Within DFT (LDA), Ne (space group P63/mmc) (at 1.5 GPa) is found to have a computed E_gap of 11.80 eV. In the lab, Ne (Fm-3m) at ambient pressure shows a band gap of 21.69 eV (experimental value quoted from Haensel et al.).

Within DFT (PBEsol), Ru6Nb2Ta3Hf (space group #99) is found to have a min. optical phonon freq. at Γ (imag. as negative) of 37.08 1/cm.

Within DFT (PBEsol), AgPdV2 (space group #123) (remark: without LO-TO splitting) is found to have a highest phonon wavenumber at q = 0 (without LO–TO splitting) of 243 1/cm.

CrTiMo2N4 (space group #74) was studied in hybrid DFT (HSE06) (remark: doubtful), where its computed E_gap equals 0.00 eV.

Within DFT (r2SCAN), Sr2In6Sn (space group P-3m1) (remark: doubtful) is found to have a density of electronic states g(E) within roughly 0.2 eV on either side of the Fermi level of 0.434 states/eV per atom.

WMg3N4 (space group #121) was studied in MACE-MPA-0 (machine-learned potential), where its min. optical phonon freq. at Γ (imag. as negative) equals 213.9 1/cm.

Within DFT (LDA), Co4Ag (space group #87) ((001) in-plane biaxial strain of -3%) is found to have a density of electronic states g(E) within roughly 0.2 eV on either side of the Fermi level of 0.975 states/eV per atom, a spin polarization near EF of -66.13 % and a highest spin moment of any atom of 1.611 μ_B.

Within DFT (r2SCAN), Mo2Al2RuC5 (space group #160) is found to have a ρ of 6.763 g cm⁻³, an average nearest-neighbor distance ⟨dNN⟩ of 2.123 angstrom, an a-axis lattice constant of 3.029 angstrom, a lattice parameter c of 37.72 angstrom and a mean distance d_avg of the 6 nearest atoms from the Ru site of 2.148 angstrom.

Within hybrid DFT (HSE06), RuPdPt6Ge4 (space group Pm) is found to have a computed E_gap of 0.00 eV.

Within HSE06+D3, t-elemental selenium ([11-20]–[0001] shear strain: +1.5%) is found to have a computed direct band gap of 2.394 eV, a hole eff. mass (directional harmonic avg.) of 0.502 m0, a median energy of optical transitions of 4.973 eV, a strain energy Es of 0.245 meV/atom and a shear stress σs of 0.215 GPa. In the lab, unstrained Se (P3221) shows a smallest direct gap of 1.95 eV (at an unstated temperature). In the lab, unstrained Se (trigonal, P3121) shows a hole mass of 1.4 m_e (density-of-states).

Within rVV10, C12H12N2Te2 (space group P-1) is found to have a hole eff. mass (directional harmonic avg.) of 1.107 m0.

Within DFT (PBEsol), TaAlPb2O6 (space group #225) (remark: doubtful: two programs disagree under PBEsol) is found to have a n(193 nm) of 2.270.

Within DFT (PBEsol), Ga3Cr (space group #139) (remark: not the ground state) is found to have a cell volume per atom of 14.3 Å³/atom.

AlNi2PtSc4 (space group #166) was studied in MACE-MPA-0 (machine-learned potential), where its shear modulus (VRH average) equals 40.34 GPa, its isotropic Young's modulus in the Voigt–Reuss–Hill (VRH) scheme equals 106.5 GPa, its stiffness matrix element C11 equals 162.0 GPa, its stiffness matrix element C12 equals 73.57 GPa, its stiffness matrix element C13 equals 65.98 GPa and its stiffness matrix element C33 equals 151.0 GPa.

Within DFT (PBEsol), Zn5SeTe4 (space group #82) is found to have a min. optical phonon freq. at Γ (imag. as negative) of 63.50 1/cm.

Within vdW-DF-cx, Pb4ZnSeTe4 (space group I4/mmm) (remark: doubtful: it includes the strain energy of another functional's geometry) is found to have a ΔEf of -0.29 eV per atom.

Within DFT (r2SCAN), ZnCd5Se5Te (space group #143) is found to have a hole eff. mass (directional harmonic avg.) of 0.271 m0.

Al2InScCu4S4Se4 (space group #5) ((100) in-plane biaxial strain of +1%) was studied in hybrid DFT (HSE06), where its computed direct band gap equals 2.110 eV.

Within WC, SnSiGeO6 (space group P1) (+2.4% biaxial strain in the (010) plane) is found to have a conduction-band effective mass of 0.50 m0.

Within MACE-MPA-0 (machine-learned potential), Ti2MoPt (space group P4/mmm) is found to have a stiffness matrix element C44 of 54.24 GPa, a Poisson's ratio νH in the Hill approximation of 0.333, a longitudinal wave velocity of the polycrystalline aggregate of 5.095 km/s, a transverse acoustic velocity vT in polycrystalline form of 2.548 km/s and a θD from elastic constants of 339.4 K.

Rb2GeCl4 (space group #12) was studied in DFT (PBEsol) (remark: doubtful), where its conduction-band effective mass equals 0.76 m0.

Within hybrid DFT (HSE06), Os3WP6Sb2 (space group #8) is found to have a density of electronic states g(E) within roughly 0.4 eV on either side of the Fermi level of 0.210 states/eV per atom.

Within TASK, NiBaS3 (space group #194) is found to have a computed E_gap of 0.00 eV.

Within hybrid DFT (HSE06), BiTaLi6O8 (space group #42) (-3% strain along [010], no Poisson relaxation) is found to have a conduction-band effective mass of 1.11 m0.